Computed values

- C₄H₆O₂S₂ in P-1: rVV10 volume 10.5 Å³/atom; vs observed: volume = 10.92 Å³/atom (153 K, diffraction)